Simulation summary

According to B3LYP, AgVO₂(IO₃)₂ (No. 56) (at the r2SCAN geometry) (remark: it relaxed far from the starting structure) has a calculated least direct gap of 2.98 eV. According to vdW-DF-cx, Rb₄Ge(P₂Se₆)₂ (No. 29) has a calculated least direct gap of 1.26 eV. At the CAM-B3LYP level, vacancy-ordered double perovskite Cs₂TeBr₆ (geometry: r2SCAN-rVV10) shows a calculated least direct gap of 5.23 eV. At the HLE17 level, Ag₂PdO₂ (No. 71) (at the r2SCAN geometry) shows a calculated least direct gap of 1.39 eV. At the B3LYP level, rock salt CaSe (No. 225) shows a calculated least direct gap of 4.52 eV. In the lab, it shows a smallest direct gap of 4.9 eV (NaCl type, single crystal, 2 K, direct gap at X point). According to r2SCANh, KEuSiS₄ (No. 4) has a calculated least direct gap of 0.70 eV. Experimentally, it has a band gap of 1.72 eV. At the PBE+D3 level, magnesite (MgCO₃) shows a calculated least direct gap of 5.68 eV. At the evGW0 level, Pb3O4 (P42/mbc) (on the r2SCAN structure) shows a calculated least direct gap of 2.71 eV. According to HSEsol, double perovskite Ba2MgWO6 (Fm-3m) has a calculated least direct gap of 4.47 eV. At the r2SCAN0 level, alpha-SbO₂ shows a calculated least direct gap of 4.58 eV. In the lab, it shows a band gap of 3.26 eV (powder, UV-vis absorption at room temperature). According to HSEsol, NaIn(TeO₃)₂ (No. 61) has a calculated least direct gap of 4.34 eV. According to PBE0, CsSbS₂ (No. 14) has a calculated least direct gap of 3.44 eV. At the G₀W₀@r2SCAN level, chalcopyrite MgSiP₂ (at the r2SCAN geometry) shows a calculated least direct gap of 2.40 eV. Experiment gives MgSiP2 (I-42d) a band gap of 2.2 eV. According to LC-ωPBE, monoclinic SrAl₂O₄ (at the r2SCAN geometry) has a calculated least direct gap of 11.54 eV. When it is measured, the optical gap is 6.5 eV (onset of fundamental absorption in VUV spectra). At the r2SCAN+U+rVV10 level, haydeeite (Cu₃Mg(OH)₆Cl₂) shows a calculated least direct gap of 2.46 eV. According to BEEF-vdW, gaspéite (NiCO₃) has a calculated least direct gap of 1.83 eV. According to r2SCAN0, alpha-K₂Hg₃Sn₂S₈ (geometry: r2SCAN-rVV10) has a calculated least direct gap of 3.79 eV. According to r²SCAN, Tl2S (R3) has a calculated least direct gap of 1.32 eV. When it is measured, the band gap is 1.12 eV (anti-CdI2-type superstructure, optical absorption). At the B3LYP level, Ca₃Fe₂Si₃O₁₂ (No. 230) shows a calculated least direct gap of 3.85 eV. At the evGW0 level, NaInTe₂ (No. 140) (geometry: r2SCAN-rVV10) shows a calculated least direct gap of 2.00 eV. At the PBE0 level, omeiite (OsAs2) (Pnnm) (on the r2SCAN structure) shows a calculated least direct gap of 2.26 eV. At the r2SCANh level, double perovskite Ca₂InNbO₆ shows a calculated least direct gap of 5.16 eV. According to B3LYP, BaLa₂ZnO₅ (No. 140) has a calculated least direct gap of 5.36 eV. At the DD-RSH-CAM with spin-orbit coupling level, antifluorite K₂Te (geometry: r2SCAN-rVV10) shows a calculated least direct gap of 4.05 eV. At the HSEsol level, TlGaTe₂ (No. 140) shows a calculated least direct gap of 0.76 eV. At the PBE0 level, RbCuZrSe₃ (No. 63) (geometry: r2SCAN-rVV10) shows a calculated least direct gap of 1.64 eV. As measured, it has a band gap of 0.95 eV (diffuse reflectance). According to HSE06, rock salt CaS (No. 225) has a calculated least direct gap of 4.33 eV. As measured, it has a smallest direct gap of 5.34 eV (NaCl type, single crystal, 2 K, direct gap at X point). According to HISS, ThOSe (No. 129) (at the r2SCAN geometry) has a calculated least direct gap of 2.01 eV. Experimentally, it has a band gap of 1.65 eV (single crystal, single-crystal optical absorption). At the G₀W₀@PBE level, Cs₃As (No. 185) (geometry: r2SCAN-rVV10) shows a calculated least direct gap of 0.79 eV. At the OFR2 level, CoP2 (P21/c) shows a calculated least direct gap of 0.56 eV. Experiment gives it a band gap of 0.34 eV (powder, temperature dependence of resistivity). According to r2SCAN+D3, EuPO₄ (No. 14) has a calculated least direct gap of 0.41 eV. According to PBE0, brown phase BaNd₂CuO₅ (remark: 4f levels left out) has a calculated least direct gap of 4.63 eV.